First-principles data

When rhombohedral ordered Hg₀.₅Zn₀.₅Se₀.₅Te₀.₅ in R3m ((0001) in-plane biaxial strain of -1.2%) is calculated with r2SCAN+D3(BJ) (remark: doubtful: the gap is so narrow that the bands may be crossed or inverted), the calculated lowest direct band-gap energy E_dir is 0.058 eV.

We ran HSEsol on tetragonal O₄ScTa in P4̄m2 and found that its calculated lowest direct band-gap energy E_dir is 4.328 eV.

We ran r2SCAN meta-GGA on tetragonal ordered NaTa₀.₅Nb₀.₅O₃ in P4/mmm and found that its calculated lowest direct band-gap energy E_dir is 2.386 eV.

We ran DFT (PBE) on rhombohedral InN₄Y₃ in R3̄m ((0001) in-plane biaxial strain of +1.2%) and found that its calculated lowest direct band-gap energy E_dir is 1.589 eV.

We ran GLLB-SC on alpha-NaS in P-62m (+2% uniaxial strain along [11-20]) and found that its calculated lowest direct band-gap energy E_dir is 2.924 eV.

When monoclinic AsCl₄Cu in C2/m is calculated with PBE+D3(BJ), the calculated lowest direct band-gap energy E_dir is 0.341 eV.

We ran HSE06+D3(BJ)-ATM on orthorhombic O₆SnSr₂Ti in Pmm2 (at 7.5 GPa) and found that its calculated lowest direct band-gap energy E_dir is 4.193 eV.

We ran GW (G0W0@PBE) on rhombohedral BrCsO₃ in R3m and found that its calculated lowest direct band-gap energy E_dir is 6.427 eV.

When trirutile MgO₆Ta₂ is calculated with PW91, the calculated lowest direct band-gap energy E_dir is 3.030 eV. When it is measured, the optical gap is 4.28 eV (at an unstated temperature, from the absorption edge in transmission, on a single crystal).

When rhombohedral GaInO₆Zn₃ in R3m is calculated with SCAN, the calculated lowest direct band-gap energy E_dir is 0.801 eV.

When rhombohedral BiGe₂SbSe₅ in R3m is calculated with HSE06 hybrid DFT (remark: doubtful: the step to a band edge, which was taken from another method's bands, may not hold here), the calculated lowest direct band-gap energy E_dir is 0.248 eV.

We ran GW (G0W0@LDA) on orthorhombic AgCuO in Cmme (remark: doubtful: the step to a band edge, which was taken from another method's bands, may not hold here) and found that its calculated lowest direct band-gap energy E_dir is 0.972 eV.

When rock-salt BrK is calculated with HSE06@PBE, the calculated lowest direct band-gap energy E_dir is 5.408 eV. Experimentally, BrK (Fm-3m) has a band gap of 7.3 eV (300 K).

When rhombohedral Sb₂SnTe₄ in R3̄m is calculated with HSEsol, the calculated lowest direct band-gap energy E_dir is 0.249 eV.

When rhombohedral ordered Mg₀.₅Cd₀.₅Ge₀.₅Si₀.₅O₃ in R3 is calculated with PBEsol+D3, the calculated lowest direct band-gap energy E_dir is 3.300 eV.

We ran HSE06@PBE on a 2D sheet of BiSbTe₃ (-0.75% in-plane uniaxial strain perpendicular to the shortest lattice vector) and found that its calculated lowest direct band-gap energy E_dir is 1.370 eV.

When tetragonal NbO₆Pb₂Sc in P4/mmm is calculated with r2SCAN meta-GGA, the calculated lowest direct band-gap energy E_dir is 1.780 eV. When NbO6Pb2Sc (alloy, Pm-3m) is measured, the band gap is 3.2 eV (optical absorption edge).

We ran DFT (PBEsol) on rock-salt BaSe in Fm3̄m and found that its calculated lowest direct band-gap energy E_dir is 2.029 eV. When it is measured, the smallest direct gap is 3.66 eV (NaCl structure, 2 K, at X).

We ran HSE06@PBE on cubic F₂Sr and found that its calculated lowest direct band-gap energy E_dir is 9.174 eV.

We ran HSE06@PBE on GeSiO4 in C2 (at 6 GPa) and found that its calculated lowest direct band-gap energy E_dir is 6.224 eV.

When monoclinic ordered Ge₀.₂₅Si₀.₇₅ in P2/m ((001) in-plane biaxial strain of +2.4%) is calculated with GW (G0W0@PBE) (remark: doubtful: the step to a band edge, which was taken from another method's bands, may not hold here), the calculated lowest direct band-gap energy E_dir is 0.454 eV.

We ran HSE06@PBE on cubic AgCl₆GaK₂ in Fm3̄m ((111) in-plane biaxial strain of -0.5%) and found that its calculated lowest direct band-gap energy E_dir is 2.041 eV.

When monoclinic Ca₂O₆SnTe in C2/m (+1.5% equibiaxial strain in (001), other strain components zero) is calculated with PBE+D3, the calculated lowest direct band-gap energy E_dir is 1.780 eV.

When 2H-CuGaO₂ ((112̄0) in-plane biaxial strain of +1%) is calculated with DFT-LDA, the calculated lowest direct band-gap energy E_dir is 1.756 eV. When unstrained CuGaO2 (Pna21) is measured, the band gap is 1.47 eV (powder, diffuse reflectance absorption edge).